Computed values

tetragonal Au2O4Sr (#88)
functional: SevenNet-0 (machine-learned potential)
volume per atom: 14.7 A^3/atom
lab value: volume = 13.88 Å³/atom (diffraction)